Calculated properties

Within DFT-LDA, Sc2Rh4ZnIn intermetallic (space group #166) is found to have a D(E) averaged from about 0.2 eV below to about 0.2 eV above E_F of 0.346 states/eV per atom. Within PBEsol+DMFT, Co1 Cu2 La2 Ni1 Si4 (space group #99) is found to have a largest paramagnetic-state d-shell local moment at long times of 0.118 μ_B, a largest instantaneous d-electron local moment of 1.364 μ_B and a quasiparticle mass renormalization of 1.124. ordered Zr0.5Ti0.5N (space group #156) was studied in LAK, where its D(E) averaged from about 0.4 eV below to about 0.4 eV above E_F equals 0.362 states/eV per atom. magnesium cadmium zinc selenide (MgCd3Zn2Se6) (space group #8) was studied in GGA-PBEsol, where its reciprocal of the direction-averaged inverse hole effective mass equals 0.253 m0. Within HSE, barium silver yttrium oxide (Ba4AgYO6) (space group #63) (pressurized to 20 GPa) is found to have a calculated E_g of 2.42 eV. lead strontium telluride (Pb4SrTe5) (space group #166) ((0001) biaxial strain, ε = +0.8%) was studied in GGA-PBEsol, where its reciprocal of the direction-averaged inverse hole effective mass equals 0.170 m0, its strain-induced change in total energy equals 0.761 meV per atom and its mean biaxial stress (tension positive) equals 0.453 GPa. Within WC, C2 Ge2 Si3 Ta1 (space group #115) is found to have a calculated E_g of 0.00 eV. palladium nickel germanide (Pd2NiGe4) (space group #166) was studied in SevenNet-l3i5 (machine-learned potential), where its mean atomic volume equals 16.6 Å^3/atom. Within GGA-PBEsol, ordered In0.25Ga0.75P0.5Sb0.5 (space group #35) is found to have a lowest optical-branch frequency at the BZ center (negative for an imaginary mode) of 52.12 cm-1. Within HSE, Al4 In2 P1 Sb5 (space group #156) is found to have a calculated E_g of 0.27 eV. tungsten zirconium molybdenum carbide (WZr2Mo2C5) (space group #160) was studied in GAM (remark: doubtful: it includes the strain energy of another functional's geometry), where its E_form equals 0.33 eV atom⁻¹. Within rev-vdW-DF2, gold bismuth oxide (AuBiO2) (space group #11) is found to have a theoretical density of 10.35 g/cm³, a mean nearest-neighbour (NN) spacing of 2.080 Å, a cell parameter a of 6.469 Å, a b of 3.648 Å, a c lattice constant of 6.637 Å and a lattice parameter β (conventional cell) of 116.3 °. Aurivillius-phase BaBi2Nb2O9 was studied in rev-vdW-DF2, where its mean atomic volume equals 13.7 Å^3/atom. Al3Co intermetallic (space group #71) was studied in GGA-PBEsol, where its mean atomic volume equals 15.0 Å^3/atom. VFeCoGa (space group F-43m) was studied in WC, where its magnetic moment per atom equals 0.24 Bohr magnetons per atom. As2 Ga2 In5 Sb5 (space group #160) (pressurized to 2 GPa) was studied in r²SCAN, where its volume change equals -3.666 %. Li8WSe3O16 (space group P2) was studied in mBJ (remark: doubtful), where its reciprocal of the direction-averaged inverse hole effective mass equals 7.001 m0. Pb3 S2 Te3 Zn2 (space group #44) was studied in HSE, where its calculated lowest direct band-gap energy E_dir equals 1.020 eV. CoPt4Cu3 intermetallic (space group #139) was studied in PBEsol+SOC, where its magnetic moment per atom equals 0.00 Bohr magnetons per atom. Within rigid-ion Morse (force field), 2H-CuAlO2 ((10-10) biaxial strain, ε = +1%) is found to have a mean atomic volume of 10.0 Å^3/atom. Measurements on unstrained CuAlO2 (P63/mmc) find a volume of 9.99 Å³/atom (diffraction). Within GGA-PBEsol, Ba2DyBiO6 (space group Fm-3m) (at 2 GPa) is found to have a mean atomic volume of 15.6 Å^3/atom. In experiments on Ba2DyBiO6 (Fm-3m) at ambient pressure, the volume is 15.81 Å³/atom (diffraction). ordered Hg0.75Zn0.25S (space group #38) was studied in HSE, where its calculated E_g equals 0.92 eV. Mn2FePtPd2 intermetallic (space group #99) (uniaxial strain ∥ [110]: +3%) was studied in MACE-MPA-0 (machine-learned potential) (remark: not the ground state), where its mean atomic volume equals 15.0 Å^3/atom. Within PET-OMat-S (machine-learned potential), BaAu2 (space group Imma) (on the lattice of BaHg2) is found to have a G_Hill of 9.04 GPa, an E_VRH of 23.46 GPa, a VRH Poisson's ratio of 0.298, an aggregate compressional wave velocity V_P of 1.885 km s⁻¹, a polycrystalline shear wave velocity of 1.011 km s⁻¹ and a θ_D from the mean sound velocity of 104.5 K.